DFT results

At the DFT (LDA) level, antifluorite Mg$_{2}$Si (-1.5% isotropic strain within the (001) plane) shows a volume per atom of 19.9 Å^3/atom. As measured, unstrained Mg2Si (Fm-3m) has a volume of 21.34 Å³/atom (diffraction).

At the DFT (r2SCAN) level, B3 BeS shows a ν$_{H}$ of 0.210, a longitudinal sound velocity v$_{l}$ (polycrystalline) of 8.930 km s⁻¹, a shear sound speed (polycrystalline) of 5.412 km s⁻¹ and a Debye temperature derived from elastic moduli of 730.8 K.

According to DFT (LDA), shandite Ni$_{3}$Sn$_{2}$S$_{2}$ (uniaxial [0001] strain of -2.4%) has a calculated E$_{g}$ of 0.00 eV. When unstrained Ni3Sn2S2 (R-3m) is measured, the band gap is 0 eV (metallic, no gap).

At the TPSS level, 3C-SiC shows a hole eff. mass (directional harmonic avg.) of 0.508 m_e. Experimentally, SiC (F-43m) has a hole mass of 0.45 m_e (3C).

At the DFT (r2SCAN) level, Ru1 Si1 V1 (F$\bar{4}$3m) shows an electronic DOS in a window of about ±0.2 eV centered on the Fermi energy of 1.502 states/eV per atom and a mean Fermi velocity ⟨v$_{F}$⟩ of 2.383 10⁵ m/s.

At the MEAM (force field) level, gamma-CuTi-type ZrAg (uniaxial [110] strain of +3.6%) shows a volume per atom of 20.3 Å^3/atom. Measurements on unstrained ZrAg (P4/nmm) find a volume of 19.85 Å³/atom (diffraction).

According to DFT (r2SCAN), vacancy-ordered double perovskite Cs$_{2}$TeI$_{6}$ (under 1 GPa) has a lowest zone-centre optic mode frequency (negative when imaginary) of 16.68 cm-1.

At the DFT (r2SCAN) level, Cd1 O1 (Fm$\bar{3}$m) (under 4 GPa) shows a volume per atom of 12.7 Å^3/atom. In experiments on Cd1 O1 (Fm-3m) at ambient pressure, the volume is 12.94 Å³/atom (diffraction).

At the revTPSS level, CaCl2 (Fm-3m) shows a volume per atom of 25.3 Å^3/atom. As measured, CaCl2 (Pnnm) has a volume of 28.09 Å³/atom (diffraction).

At the revPBE level, L12 ZrIr$_{3}$ (Pm$\bar{3}$m) shows an electronic DOS in a window of about ±0.2 eV centered on the Fermi energy of 0.725 states/eV per atom and a mean Fermi velocity ⟨v$_{F}$⟩ of 4.928 10⁵ m/s.

At the PET-OMAD-S (machine-learned potential) level, Ta1 W2 (I4/mmm) (remark: without LO-TO splitting) shows a highest Γ-point phonon frequency of 197 cm-1.

At the DFT (r2SCAN) level, alpha-Zr (+2% isotropic strain within the (0001) plane) shows an electronic DOS in a window of about ±0.2 eV centered on the Fermi energy of 0.826 states/eV per atom, a mean Fermi velocity ⟨v$_{F}$⟩ of 3.527 10⁵ m/s, a directionally averaged bare plasma frequency of 4.068 eV, an ab-plane unscreened plasma frequency of 4.021 eV, a Drude plasma energy ħω_p along the c axis of 4.159 eV and a directionally averaged resistivity–mean free path product of 14.68 10⁻¹⁶ Ω m².